First-principles data

crystal & space group & method & volume [Å³ per atom] & lab value \\
\hline
ThIrSi & P4/nmm & DFT-PBE & 20.2 & - \\
Li2PtSb & F-43m & r²SCAN+rVV10 & 15.5 & - \\
DyMgPd & P-62m & DFT (r2SCAN) & 21.4 & - \\
Rh2Ru2Te3I2 & R3m & r²SCAN+rVV10 & 22.8 & - \\
RbNaBa2F6 & P2_1/c & DFT (r2SCAN) & 19.3 & - \\
Pd2P & P-62m & DFT (r2SCAN) & 14.4 & - \\
dizirconium carbide & P-3m1 & DFT (r2SCAN) & 17.5 & - \\
magnesium gallium selenide & I-4 & r²SCAN+rVV10 & 25.1 & - \\
YRuGe & P4/nmm & DFT (r2SCAN) & 19.8 & - \\
BaPd2Ga2 & I4/mmm & DFT-PBEsol & 21.1 & - \\
CeZrOs4 & P-3m1 & DFT-PBE & 17.7 & - \\
CuI & P4/nmm & HSE06+D3 & 24.8 & CuI (F-43m): volume = 29.08 Å³/atom (diffraction) \\
C15 Laves phase BaPd2 & Fd-3m & DFT-PBE & 22.0 & - \\
Na2EuO2 & P-3m1 & DFT (r2SCAN) & 14.9 & - \\
Ti2Mo5S13 & R3 & DFT (r2SCAN) & 18.1 & - \\
Ba2ScAgSi2 & P-4m2 & r²SCAN+rVV10 & 27.3 & - \\